Computed values

PbPo<sub>6</sub>Te<sub>2</sub> in #148
functional: r²SCAN
calculated band gap: 0.0 eV

Ba6CdSn3Nb2O18 in P-3m1
functional: r²SCAN
D<sub>calc</sub>: 6.82 g/cc
E<sub>compound</sub> − E<sub>competing</sub> phases: -5 meV per atom
cohesive energy: 5.62 eV/atom

H<sub>4</sub>InNaO<sub>4</sub> in #1
functional: PBEsol
magnetic moment per atom: 0.0 μB per atom

Al<sub>2</sub>LaSi<sub>2</sub> in #164
functional: r²SCAN
D<sub>calc</sub>: 3.80 g/cc
E<sub>compound</sub> − E<sub>competing</sub> phases: -6 meV per atom
cohesive energy: 4.55 eV/atom
DOS(E<sub>F</sub>): 0.36 per eV per atom

Cu<sub>3</sub>Pd<sub>2</sub>Y in #191
functional: PBE
cell volume per atom: 16 Å³/atom

AgCdVO4 in Cc
functional: r²SCAN
cell volume per atom: 14 Å³/atom
experiment: AgCdVO4 (Pnma): volume 13.29 Å³/atom (diffraction)

L12 PdPt<sub>3</sub>
functional: r²SCAN
calculated band gap: 0.0 eV

LiVO<sub>3</sub> (lithium metavanadate) in #12
functional: DD-r2SCANH
energy by which the lowest direct gap exceeds the band gap with the DD-r2SCANH functional: 0.12 eV

Pb<sub>2</sub>S<sub>6</sub>Ta<sub>3</sub> in #164
functional: r²SCAN
degree of current spin polarization (negative when minority-spin dominated): 0.0 %
minimum directional plasma frequency: 0.71 eV
ħω_p (largest principal component): 5.15 eV
electron mean free path–resistivity product λρ_0: 19.4 10⁻¹⁶ Ω m²
resistivity times electron mean free path along the axis where the product is smallest: 13.2 10⁻¹⁶ Ω m²
highest ρλ among the transport axes: 348.7 10⁻¹⁶ Ω m²

AgHfTe<sub>3</sub>Tl in #11
functional: r²SCAN
high-frequency dielectric constant: 11.68
lowest optical phonon frequency: 26 1/cm
highest zone-centre phonon wavenumber with the longitudinal-optical (LO) correction: 177 1/cm
maximum principal refractive index n<sub>max</sub>: 3.71
⟨Z*⟩(Tl): 2.52 e

KS<sub>2</sub>Y in #166
functional: r²SCAN
high-frequency dielectric constant: 4.42
min. optical phonon freq. (Γ point): 107 1/cm
highest zone-centre phonon wavenumber with the longitudinal-optical (LO) correction: 319 1/cm
ω<sub>min</sub> of the polar optical modes: 167 1/cm
birefringence Δn at zero frequency: 0.91

As<sub>2</sub>GeHf<sub>3</sub>Ru<sub>3</sub> in #189
functional: PBEsol
cell volume per atom: 16 Å³/atom